Calculated properties

crystal, space group, case, experiment, theory, result
trigonal HfLaSbO6, "P312, No. 149", -, -, DFT (r2SCAN), photon energy at which the absorption coefficient reaches 10 μm⁻¹ 4.991 eV; R(589 nm) 10.94 %; refractive index at 589 nm 1.989; Im(ñ) at 589 nm 0.000; refractive index at 193 nm 2.317; Im(ñ) at 193 nm 0.470
Cs3K2AgSb2, R-3m, "-3.6% biaxial strain in the (10-10) plane, other dimensions held", -, MACE-MPA-0 (machine-learned potential), "strain energy 15.30 meV atom⁻¹; average in-plane normal stress (+ tensile, − compressive) -1.699 GPa"
orthorhombic Nb2BaO6, "Pmma, No. 51", -, Nb2BaO6 (P21/c): volume 13.86 Å³/atom (diffraction), PET-MAD-S 1.6+D3(BJ) (machine-learned potential), volume 13.9 Å³ per atom
tetragonal PdMnP, "P4/nmm, No. 129", -, -, r2SCAN+rVV10, net magnetization 1.33 Bohr magnetons per atom
tetragonal ordered Al0.5Ga0.5Te, "P4/nmm, No. 129", "(001) biaxial strain, ε = -1.5%", -, DFT (r2SCAN), calculated bandgap energy 0.00 eV
rhombohedral Ni3Te4, "R-3m, No. 166", P = 10 GPa, -, DFT (r2SCAN), volume change -10.68 %
Ba3CaAg4Se2Te2F4, I4mm, -, -, r2SCAN0, calculated smallest direct gap 2.880 eV
tetragonal AlAg4Sc5, "P4/mmm, No. 123", -, -, DFT (PBEsol), mean density of states in a window of roughly ±0.2 eV centred on EF 0.769 states/eV per atom
tetragonal WV2ZrN2, "P4mm, No. 99", -, -, r2SCAN+SOC, mean density of states in a window of roughly ±0.4 eV centred on EF 0.505 states/eV per atom
orthorhombic Zr2B3, "Cmcm, No. 63", -, -, HISS, volume 11.4 Å³ per atom
TiMoFe2As4, Pm, -, -, hybrid DFT (HSE06), mean density of states in a window of roughly ±0.2 eV centred on EF 0.165 states/eV per atom; spin polarisation in the vicinity of the Fermi level 28.26 %; highest spin magnetic moment among all atomic sites 3.195 μB
tetragonal Ru4ReV5, "P4/mmm, No. 123", -, -, optPBE-vdW, mean density of states in a window of roughly ±0.2 eV centred on EF 1.532 states/eV per atom